Calculations on Zn2SnSiO6 [R3] with MACE-MPA-0 (machine-learned potential) yield a cell volume per atom of 11 A^3/atom. With DFT (PBEsol), we obtain for Ta2TiC3 [C2/m] (-3% uniaxial strain along [100]) a cell volume per atom of 10 A^3/atom. Calculations on CdAlS$_2$Cl [P2/m, monoclinic] (under 3 GPa pressure) with r²SCAN+D3(BJ) yield a cell volume per atom of 21 A^3/atom. With PBE+D3, we obtain for BaSr$_3$F$_8$ (barium strontium fluoride) [C2/m, monoclinic] a cell volume per atom of 18 A^3/atom. With DFT-LDA, we obtain for K$_3$NaCrCl$_6$ (potassium sodium chromium chloride) [R-3m, rhombohedral] (under 2 GPa pressure) a cell volume per atom of 24 A^3/atom. With PET-OMat-S+D3(BJ) (machine-learned potential), we obtain for HfZrS4 [P-3m1] (-2.4% uniaxial strain along [1-100]) a cell volume per atom of 21 A^3/atom. Calculations on ZrTiSi$_2$ (zirconium titanium silicide) [Pmn2$_1$, orthorhombic] with PET-OMat-S (machine-learned potential) yield a cell volume per atom of 16 A^3/atom. Calculations on rock-salt GaN [Fm-3m] with PET-OMAD-S (machine-learned potential) yield a cell volume per atom of 9 A^3/atom. Experimentally, GaN (P63mc) has a volume of 11.52 Å³/atom (diffraction). With DFT (PBEsol), we obtain for TiTaC$_2$ (titanium tantalum carbide) [C2/m, monoclinic] ([001] axis strained uniaxially by +1.5%) a cell volume per atom of 11 A^3/atom. Calculations on the Fe-Co-Ni compound Fe$_6$Co$_5$Ni [Cmmm, orthorhombic] ((001)-plane biaxial strain: +1%) with EAM (force field) yield a cell volume per atom of 11 A^3/atom. Calculations on SnSSe [P-3m1] with PET-OMat-S+D3(BJ) (machine-learned potential) yield a cell volume per atom of 24 A^3/atom. Calculations on Mg$_2$Cd$_3$Hg$_3$Se$_8$ (magnesium cadmium mercury selenide) [P222, orthorhombic] with PET-OMAD-S+D3(BJ) (machine-learned potential) yield a cell volume per atom of 27 A^3/atom.